Calculated properties

Re2Se3S (Imm2) | r2SCAN+rVV10 | cell volume per atom 19 A^3/atom
K$_{2}$Se$_{2}$ (Cmce), temperature: 600, doping: 21 | a relaxation time of 10 fs in r2SCAN with spin-orbit coupling | (S²σ)_max for electron doping (CRTA, τ = 10 fs, T = 600 K) 22.7 μW/(cm K²) | p-type PF_max (600 K, τ = 10 fs) 16.3 μW/(cm K²)
Cs$_{3}$Ca$_{2}$Br$_{7}$ (I4/mmm) | HSE06 | computed band gap 5.6 eV
Ba$_{2}$RhH$_{6}$ (Fm$\bar{3}$m) | r2SCAN | r2SCAN resistivity of a square wire of width 8 nm at 300 K 46.6 μΩ·cm
BaY$_{2}$Si$_{2}$O$_{7}$F$_{2}$ (P$\bar{1}$) | HSE06 | computed minimum direct band gap 7.00 eV
Y$_{2}$MgCu$_{2}$ (P4/mbm) | r2SCAN | cell volume per atom 22 A^3/atom [observed: volume = 21.76 Å³/atom (diffraction)]
Th$_{3}$GeC (Cmcm) | PBEsol, fully quasi-harmonic | fully quasi-harmonic average linear thermal expansivity at 300 K using the PBEsol functional 8.3 10⁻⁶/K
BiBr$_{3}$ (Cmcm) | r2SCAN+D4 | cell volume per atom 35 A^3/atom [observed: BiBr3 (C2/m): volume = 36.37 Å³/atom (diffraction)]